First-principles data

NiPdGe (P3m1)
functional: MACE-MPA-0 (machine-learned potential)
bulk modulus B: 126 GPa

Ti₂NbHf₃N₆ (C2/m)
functional: PET-OMAD-S (machine-learned potential)
bulk modulus B: 273 GPa

ZnCd₇Te₈ (P3m1)
functional: PET-OMat-S (machine-learned potential)
bulk modulus B: 34 GPa

Pt (Fm3̄m)
functional: DFT (PBEsol)
bulk modulus B: 290 GPa
expt.: bulk modulus = 276 GPa (fcc, 298 K, annealed)

SnLa₃ (Pm3̄m)
functional: PET-OMAD-S (machine-learned potential)
bulk modulus B: 47 GPa

fcc Ir (Fm3̄m)
functional: r2SCAN meta-GGA
bulk modulus B: 378 GPa
expt.: bulk modulus = 383 GPa (fcc, powder, 300 K, diamond-anvil cell x-ray diffraction)

Ga₃Te₄ (Fd3̄m)
functional: PET-MAD-S 1.6 (machine-learned potential)
bulk modulus B: 46 GPa

Nb₄TiCN₄ (C2/m)
functional: PET-OMat-S (machine-learned potential)
bulk modulus B: 265 GPa

WP (P6̄m2)
functional: PET-OMat-S (machine-learned potential)
bulk modulus B: 232 GPa

CdAu₂Pd₄Li (Pmmm)
functional: PET-OMat-S (machine-learned potential)
bulk modulus B: 113 GPa

marcasite-type RuAs2 (Pnnm)
functional: PET-OMAD-S+D3(BJ) (machine-learned potential)
bulk modulus B: 163 GPa

CsCl-type MnV
functional: CHGNet 0.3.0 (machine-learned potential)
bulk modulus B: 193 GPa

Ga₃PAsSb (Imm2)
functional: r2SCAN+D3(BJ)
bulk modulus B: 71 GPa

Mg₈S₄Te₃Se (P3m1)
functional: PET-OMat-S (machine-learned potential)
bulk modulus B: 43 GPa

SnGe₃SSe₃ (Pm)
functional: DFT-LDA
bulk modulus B: 42 GPa

CuS (F4̄3m)
functional: r2SCAN meta-GGA
bulk modulus B: 93 GPa